AlYF₆ (Fm3̄m) | PBEsol | Poisson's ratio from the Hill-averaged bulk and shear moduli: 0.308 | polycrystalline P-wave velocity: 7.125 km/s | isotropic aggregate VS: 3.751 km/s | Debye temperature from elastic wave velocities: 499.1 K
VRhBa₂O₆ (Fm3̄m) | r²SCAN | Poisson's ratio from the Hill-averaged bulk and shear moduli: 0.276 | polycrystalline P-wave velocity: 6.606 km/s | isotropic aggregate VS: 3.674 km/s | Debye temperature from elastic wave velocities: 525.5 K
InPt₄Ba (F4̄3m) | PBEsol | Poisson's ratio from the Hill-averaged bulk and shear moduli: 0.356 | polycrystalline P-wave velocity: 3.748 km/s | isotropic aggregate VS: 1.774 km/s | Debye temperature from elastic wave velocities: 221.9 K
SnZnZr₆ (Pm3̄) | PBEsol | Poisson's ratio from the Hill-averaged bulk and shear moduli: 0.278 | polycrystalline P-wave velocity: 4.997 km/s | isotropic aggregate VS: 2.770 km/s | Debye temperature from elastic wave velocities: 334.0 K
Pt₂TaMg (Pmm2) | PBEsol | Poisson's ratio from the Hill-averaged bulk and shear moduli: 0.342 | polycrystalline P-wave velocity: 4.338 km/s | isotropic aggregate VS: 2.128 km/s | Debye temperature from elastic wave velocities: 283.1 K
AlMoTaTi (Pmmm) | PBEsol (remark: doubtful: it relaxed to a cell whose proportions differ from the given one's by over 8%) | Poisson's ratio from the Hill-averaged bulk and shear moduli: 0.343 | polycrystalline P-wave velocity: 5.345 km/s | isotropic aggregate VS: 2.611 km/s | Debye temperature from elastic wave velocities: 347.1 K
ordered TiSi₀.₅Ge₀.₅ (Amm2) | PBEsol | Poisson's ratio from the Hill-averaged bulk and shear moduli: 0.255 | polycrystalline P-wave velocity: 6.936 km/s | isotropic aggregate VS: 3.977 km/s | Debye temperature from elastic wave velocities: 532.8 K
half-Heusler PtYSb | r²SCAN | Poisson's ratio from the Hill-averaged bulk and shear moduli: 0.289 | polycrystalline P-wave velocity: 4.345 km/s | isotropic aggregate VS: 2.365 km/s | Debye temperature from elastic wave velocities: 273.0 K [expt.: longitudinal speed of sound = 4.409 km/s (polycrystal, 92.4% dense, ultrasonic pulse echo), transverse speed of sound = 2.512 km/s (polycrystal, 92.4% dense, ultrasonic pulse echo), Debye temperature = 283 K (polycrystal, 92.4% dense, from elastic constants, from ultrasonic pulse-echo speeds of sound)]
CuCrNb₂ (Fm3̄m) | PBEsol | Poisson's ratio from the Hill-averaged bulk and shear moduli: 0.409 | polycrystalline P-wave velocity: 5.462 km/s | isotropic aggregate VS: 2.141 km/s | Debye temperature from elastic wave velocities: 295.7 K
K₂CsAs (Fm3̄m) | PBEsol | Poisson's ratio from the Hill-averaged bulk and shear moduli: 0.264 | polycrystalline P-wave velocity: 2.815 km/s | isotropic aggregate VS: 1.595 km/s | Debye temperature from elastic wave velocities: 162.1 K
AlLa₂Si (Amm2) | PBEsol | Poisson's ratio from the Hill-averaged bulk and shear moduli: 0.327 | polycrystalline P-wave velocity: 4.068 km/s | isotropic aggregate VS: 2.062 km/s | Debye temperature from elastic wave velocities: 231.3 K
Al₃Zn (C2/m) | PBEsol | Poisson's ratio from the Hill-averaged bulk and shear moduli: 0.333 | polycrystalline P-wave velocity: 5.700 km/s | isotropic aggregate VS: 2.854 km/s | Debye temperature from elastic wave velocities: 380.2 K